{"formula": "Sc5GeS5(010) surface", "sg": "C2/m", "case": "film 7.8 angstroms in thickness", "xc": "v2-sregTM", "density of states within about 0.2 eV of the Fermi energy [states/eV per atom]": 0.322}
{"formula": "PbZnSe2", "sg": "P63mc", "case": "silver-for-lead substitution (Ag_Pb), 1/8 substitution", "xc": "SevenNet-l3i5 (machine-learned potential)", "remark": "doubtful: it includes the strain energy of another functional's geometry", "substitution energy [eV]": 0.98}
{"formula": "Sc4MoAl3", "sg": "I4/mmm", "xc": "r²SCAN", "a [Å]": 4.768, "lattice parameter c [Å]": 13.43}
{"formula": "hexagonal Laves phase YOs2", "xc": "GGA-PBEsol", "density of states within about 0.4 eV of the Fermi energy [states/eV per atom]": 0.930}
{"formula": "Sc4Pt2Ag", "sg": "R-3m", "case": "(10-11) surface, 3.9 Å film", "xc": "GGA-PBEsol", "⟨dNN⟩ [Å]": 2.617, "film thickness (nucleus to nucleus) [Å]": 3.189, "minimum distance between any two atoms [Å]": 2.559}
{"formula": "InSn2Sb(110) surface", "sg": "I-42d", "case": "film 4.6 angstroms in thickness", "xc": "mBEEF", "IP [eV]": 4.49}
{"formula": "ilmenite-type CaSnO3(11-20) surface", "case": "film 5.5 angstroms in thickness", "observed": "bulk CaSnO3 (R-3): band gap = 4.4 eV (powder, optical absorption)", "xc": "BLYP", "calculated band-gap energy [eV]": 2.35}
{"formula": "Ru2GaB", "sg": "C2/c", "case": "platinum-for-ruthenium substitution (Pt_Ru), 1/12 substitution", "xc": "r²SCAN", "density of states within about 0.4 eV of the Fermi energy [states/eV per atom]": 0.429}